Simulation summary

[PET-MAD-S 1.6 (machine-learned potential)] GaAl2BN4 in I-42m, #121, at a pressure of 3 GPa: direction-averaged lattice contribution to the thermal conductivity at 300 K = 75.33 W m⁻¹ K⁻¹, lattice thermal conductivity perpendicular to the c axis at 300 K = 80.50 W m⁻¹ K⁻¹, lattice thermal conductivity parallel to c (300 K) = 64.98 W m⁻¹ K⁻¹, orientation-averaged phonon thermal conductivity at 300 K for isotopically pure material = 78.85 W m⁻¹ K⁻¹
[PET-OMat-S (machine-learned potential)] GeSi2 in P-3m1, at 2 GPa: direction-averaged lattice contribution to the thermal conductivity at 300 K = 67.01 W m⁻¹ K⁻¹, lattice thermal conductivity perpendicular to the c axis at 300 K = 73.41 W m⁻¹ K⁻¹, lattice thermal conductivity parallel to c (300 K) = 54.22 W m⁻¹ K⁻¹, orientation-averaged phonon thermal conductivity at 300 K for isotopically pure material = 77.30 W m⁻¹ K⁻¹
[PET-MAD-S 1.6 (machine-learned potential)] spinel zinc gallate in Fd-3m, #227, at a pressure of 3 GPa: direction-averaged lattice contribution to the thermal conductivity at 300 K = 23.69 W m⁻¹ K⁻¹, orientation-averaged phonon thermal conductivity at 300 K for isotopically pure material = 24.15 W m⁻¹ K⁻¹; vs measured: ZnGa2O4 (spinel, Fd-3m) at ambient pressure: thermal conductivity = 22.1 W/(m K) (single crystal, 298 K)
[PET-MAD-S 1.6 (machine-learned potential)] CdZnTe2 in Pmn21, #31: direction-averaged lattice contribution to the thermal conductivity at 300 K = 4.893 W m⁻¹ K⁻¹, orientation-averaged phonon thermal conductivity at 300 K for isotopically pure material = 4.991 W m⁻¹ K⁻¹; vs measured: Cd0.5Zn0.5Te (alloy, F-43m): thermal conductivity = 2.473 W/(m K) (295 K, photopyroelectric diffusivity and effusivity)
[PET-OMat-S+D3(BJ) (machine-learned potential)] zinc-blende GaSb in F-43m, +3% biaxial strain in the (110) plane: direction-averaged lattice contribution to the thermal conductivity at 300 K = 20.55 W m⁻¹ K⁻¹, orientation-averaged phonon thermal conductivity at 300 K for isotopically pure material = 20.97 W m⁻¹ K⁻¹; vs measured: unstrained GaSb (zincblende, F-43m): thermal conductivity = 0.33 W/(cm K), or 33 W/(m K)
[PET-OMAD-S (machine-learned potential)] Si in C2/m: direction-averaged lattice contribution to the thermal conductivity at 300 K = 43.43 W m⁻¹ K⁻¹, orientation-averaged phonon thermal conductivity at 300 K for isotopically pure material = 44.60 W m⁻¹ K⁻¹; vs measured: Si (diamond, Fd-3m): thermal conductivity = 148 W/(m K)
[r2SCAN meta-GGA] 3R-InCuO2 (remark: doubtful: two programs disagree under PBEsol): direction-averaged lattice contribution to the thermal conductivity at 300 K = 29.39 W m⁻¹ K⁻¹, lattice thermal conductivity perpendicular to the c axis at 300 K = 25.82 W m⁻¹ K⁻¹, lattice thermal conductivity parallel to c (300 K) = 36.54 W m⁻¹ K⁻¹, orientation-averaged phonon thermal conductivity at 300 K for isotopically pure material = 30.16 W m⁻¹ K⁻¹
[r2SCAN meta-GGA] SrZnO2 (strontium zinc oxide) in Pnma, #62: direction-averaged lattice contribution to the thermal conductivity at 300 K = 5.016 W m⁻¹ K⁻¹, orientation-averaged phonon thermal conductivity at 300 K for isotopically pure material = 5.062 W m⁻¹ K⁻¹
[PET-OMat-S (machine-learned potential)] YScO3 (yttrium scandate) in P21/m, #11: direction-averaged lattice contribution to the thermal conductivity at 300 K = 4.704 W m⁻¹ K⁻¹, orientation-averaged phonon thermal conductivity at 300 K for isotopically pure material = 4.705 W m⁻¹ K⁻¹; vs measured: YScO3 (cubic sesquioxide, Ia-3): thermal conductivity = 4.1 W/(m K) (single crystal, undoped)
[PET-OMat-S+D3(BJ) (machine-learned potential)] MgZnO2 in R3m, -1.5% uniaxial strain along [11-20]: direction-averaged lattice contribution to the thermal conductivity at 300 K = 43.06 W m⁻¹ K⁻¹, lattice thermal conductivity perpendicular to the c axis at 300 K = 48.96 W m⁻¹ K⁻¹, lattice thermal conductivity parallel to c (300 K) = 31.26 W m⁻¹ K⁻¹, orientation-averaged phonon thermal conductivity at 300 K for isotopically pure material = 47.08 W m⁻¹ K⁻¹
[PET-OMat-S (machine-learned potential)] CdHgS2 in P3m1, +1.2% biaxial strain in the (0001) plane: direction-averaged lattice contribution to the thermal conductivity at 300 K = 2.400 W m⁻¹ K⁻¹, lattice thermal conductivity perpendicular to the c axis at 300 K = 2.653 W m⁻¹ K⁻¹, lattice thermal conductivity parallel to c (300 K) = 1.893 W m⁻¹ K⁻¹, orientation-averaged phonon thermal conductivity at 300 K for isotopically pure material = 2.429 W m⁻¹ K⁻¹
[PET-MAD-S 1.6 (machine-learned potential)] half-Heusler titanium cobalt antimonide in F-43m, #216, +0.75% equibiaxial strain in (001): direction-averaged lattice contribution to the thermal conductivity at 300 K = 23.68 W m⁻¹ K⁻¹, lattice thermal conductivity perpendicular to the c axis at 300 K = 23.52 W m⁻¹ K⁻¹, lattice thermal conductivity parallel to c (300 K) = 24.01 W m⁻¹ K⁻¹, orientation-averaged phonon thermal conductivity at 300 K for isotopically pure material = 24.37 W m⁻¹ K⁻¹; vs measured: unstrained TiCoSb (F-43m): thermal conductivity = 19 W/(m K) (polycrystal, 295 K); unstrained TiCoSb (half-Heusler, F-43m): thermal conductivity = 8.07 W/(m K) (300 K, lattice part, electronic part subtracted by Wiedemann-Franz law)
[DFT (PBEsol)] Sc2VPO8 in I-4m2, #119: direction-averaged lattice contribution to the thermal conductivity at 300 K = 6.005 W m⁻¹ K⁻¹, lattice thermal conductivity perpendicular to the c axis at 300 K = 5.647 W m⁻¹ K⁻¹, lattice thermal conductivity parallel to c (300 K) = 6.721 W m⁻¹ K⁻¹, orientation-averaged phonon thermal conductivity at 300 K for isotopically pure material = 6.011 W m⁻¹ K⁻¹, ε∞ (isotropic average) = 4.489, orientationally averaged refractive index in the long-wavelength limit = 2.119
[r2SCAN meta-GGA] Mg2Zn3O5 in I4/mmm (remark: doubtful: two programs disagree under PBEsol): direction-averaged lattice contribution to the thermal conductivity at 300 K = 13.79 W m⁻¹ K⁻¹, lattice thermal conductivity perpendicular to the c axis at 300 K = 15.24 W m⁻¹ K⁻¹, orientation-averaged phonon thermal conductivity at 300 K for isotopically pure material = 14.04 W m⁻¹ K⁻¹
[PET-MAD-S 1.6 (machine-learned potential)] tetragonal lanthanum vanadate in I41/amd, #141: direction-averaged lattice contribution to the thermal conductivity at 300 K = 6.810 W m⁻¹ K⁻¹, lattice thermal conductivity perpendicular to the c axis at 300 K = 5.503 W m⁻¹ K⁻¹, lattice thermal conductivity parallel to c (300 K) = 9.422 W m⁻¹ K⁻¹, orientation-averaged phonon thermal conductivity at 300 K for isotopically pure material = 6.815 W m⁻¹ K⁻¹
[PET-OMAD-S (machine-learned potential)] Cd3S2Te in R3m, #160: direction-averaged lattice contribution to the thermal conductivity at 300 K = 3.989 W m⁻¹ K⁻¹, lattice thermal conductivity perpendicular to the c axis at 300 K = 4.502 W m⁻¹ K⁻¹, lattice thermal conductivity parallel to c (300 K) = 2.963 W m⁻¹ K⁻¹, orientation-averaged phonon thermal conductivity at 300 K for isotopically pure material = 4.062 W m⁻¹ K⁻¹